Computed values

LDA run on PtTaS3Se (No. 156) finished: ΔH_f = -0.49 eV/atom
PBEsol run on Ba-Mg-Au compound BaMgAu (No. 129) (remark: without LO-TO splitting) finished: highest-frequency Γ mode without LO–TO splitting = 248 1/cm
r2SCAN run on Ba-Sr-Pt-Ni compound BaSr3Pt4Ni4 (No. 25) finished: average DOS within approximately ±0.4 eV of the Fermi level = 0.635 states/eV per atom, maximum zone-centre phonon frequency ω_max of the modelled cell = 189.1 1/cm, excess enthalpy over a mechanical mixture of Imma SrPtNi and Imma BaPtNi = 7.016 meV per atom
HSE12s run on Au2Ni4MnMgN2 (No. 139) (remark: not the ground state; doubtful) finished: VRH shear modulus G = 61.78 GPa, Hill-averaged Young's modulus = 160.6 GPa, maximum zone-centre phonon frequency ω_max of the modelled cell = 665.3 1/cm, Poisson's ratio ν_H in the Hill approximation = 0.299, longitudinal sound speed in the polycrystalline material = 4.670 km s⁻¹, isotropic aggregate V_S = 2.499 km s⁻¹
HSE06 run on alpha-SnS (Pnma), at 2 GPa finished: computed band gap E_g = 1.05 eV; vs expt.: SnS (herzenbergite, Pnma) at ambient pressure: band gap = 1.1 eV (indirect)
HSE06 run on LiGaSe2 (P-4m2) finished: average volume per atom = 23.1 Å³ per atom; vs expt.: LiGaSe2 (Pna21): volume = 22.98 Å³/atom (diffraction)
LDA run on Hf-Zr-Pd compound HfZr3Pd2 (No. 99), P = 8 GPa finished: average volume per atom = 17.9 Å³ per atom
r2SCAN run on In4HgAs4Se (No. 160) finished: lattice constant a = 4.328 Å, lattice constant c = 53.12 Å, ρ_calc = 6.005 g/cm^3, average nearest-neighbor distance ⟨d_NN⟩ = 2.623 Å
PET-MAD-S 1.6 (machine-learned potential) run on C40 NbSi2 (No. 180) finished: softest optical mode frequency at q = 0 (negative if unstable) = 178.2 1/cm
PET-MAD-S 1.6 (machine-learned potential) run on SnSi5C6 (No. 157) finished: ΔH_f = -0.11 eV/atom
r2SCAN run on Pt-Au compound PtAu5 (No. 65), under biaxial strain of -3.6% in the (100) plane finished: maximum distance from Au to its first-shell neighbors = 2.962 Å, strain along the (100) plane normal = 5.409 %
TASK run on Mg2CdZnSe4 (magnesium cadmium zinc selenide) (No. 121) finished: electron effective mass = 0.22 m0